DFT results

* Nowotny–Juza LiZnP: r2SCAN+D3 computed bandgap energy 1.54 eV [measured: band gap 2.12 eV (95 K)]
* LiGaS2 [Pna21], on the r2SCAN structure: HSE06 with spin-orbit coupling computed bandgap energy 4.23 eV [measured: band gap 4.15 eV (orthorhombic Pna21, single crystal, optical absorption)]
* KF [Fm-3m], on the r2SCAN structure: HISS computed bandgap energy 9.41 eV [measured: band gap 10.8 eV (rock salt, mostly low-temperature values)]
* antifluorite K₂S, on the r2SCAN+rVV10 structure: HSE06 computed bandgap energy 3.36 eV
* tetragonal CsAuI₃ perovskite [No. 139], on the r2SCAN+rVV10 structure: HSE06 computed bandgap energy 0.77 eV [measured: band gap 1.06 eV (powder, optical absorption edge)]
* NaCl-type LaSb: HSE06+D3 computed bandgap energy 0.00 eV [measured: band gap 0 eV (NaCl type, a metal, no gap)]
* skutterudite CeRu₄P₁₂: r2SCAN+rVV10 computed bandgap energy 0.43 eV [measured: band gap 0.09 eV (filled skutterudite, resistivity)]
* Cs₂AgF₄ [No. 64]: BEEF-vdW computed bandgap energy 0.47 eV [measured: Cs2AgF4 (phase not stated): optical gap 2.2 eV (charge-transfer absorption, optical absorption)]